* CaZn4Se4Te in Imm2: GGA-PBEsol calculated smallest direct gap 1.025 eV
* TiO2-II, (001)-plane biaxial strain: -0.5%: GFN1-xTB (tight binding) calculated smallest direct gap 2.026 eV [lab value: unstrained TiO2 (anatase, I41/amd): smallest direct gap = 3.98 eV (experiment quoted from earlier work)]
* Cd2Nb2O7 in Fd-3m: GGA-PBEsol calculated smallest direct gap 2.348 eV
* Y2SH4 in R-3m: r2SCAN-L calculated smallest direct gap 1.665 eV
* NaGaS2 in P-3m1: SCAN calculated smallest direct gap 2.347 eV
* InB3N4 in Cm, +0.5% biaxial strain in the (001) plane: GW (G0W0 from r2SCAN) calculated smallest direct gap 1.790 eV
* tetragonal ordered AlP0.5Sb0.5 in P-4m2, (110)-plane biaxial strain: -1%: B3LYP calculated smallest direct gap 1.856 eV
* rhombohedral ordered Ca2NBr0.5I0.5 in R-3m: WC calculated smallest direct gap 2.379 eV